With r2SCAN+rVV10, we obtain for orthorhombic Ba₂LaZnSe₅ (Cmc2₁, no. 36) an electron effective mass of 8.30 mₑ.
Calculations on orthorhombic C₂H₄N₃O₄PZn (Pca2₁, no. 29) with r2SCAN+rVV10 yield an average volume per atom of 10.4 Å³ per atom. Experimentally, it has a volume of 10.77 Å³/atom (296 K, diffraction).
Calculations on tetragonal Ca₂Zn₃GaGe₄ (P4̄m2, no. 115) with r²SCAN yield a plasma frequency ωp of 4.90 eV, an rms band velocity at the Fermi level of 9.97 ×10⁵ m/s, a ρ·λ of 23.1 ×10⁻¹⁶ Ω m², a minimum plasma energy ħω_p of 0.97 eV, a maximum plasma frequency of 5.96 eV and a ρλ product along the best axis of 15.8 ×10⁻¹⁶ Ω m².
With r²SCAN, we obtain for hexagonal YNiCu (P6̄m2, no. 187) a CIE L* of 80, a CIELAB red-green coordinate a* of 4, a b* coordinate in CIELAB colour space of -2 and a colour coordinate C* (CIELAB) of 4.